DFT results

## Ba2O6TiZr in P4/mmm, #123, started as P4/mmm
PBE results
cell length a: 5.830 angstrom
lattice constant c: 4.160 angstrom
mass density: 5.986 g cm⁻³
average distance from each atom to its closest neighbor: 2.206 angstrom
shortest interatomic distance involving Ti: 1.998 angstrom

## NiPd in P-6m2
PBEsol results
remark: doubtful
mean Fermi speed: 2.029 10⁵ m/s

## MnP2FeO6 in R3
PW91 results
net magnetization: 0.10 μ_B/atom

## CuAu-type CuInSe2
PET-OMat-S (machine-learned potential) results
remark: without LO-TO splitting
highest Γ-point phonon frequency: 198 cm^-1
lab value: CuInSe2 (I-42d): highest zone-centre phonon 212 cm⁻¹ (unpolarised far-infrared reflectivity)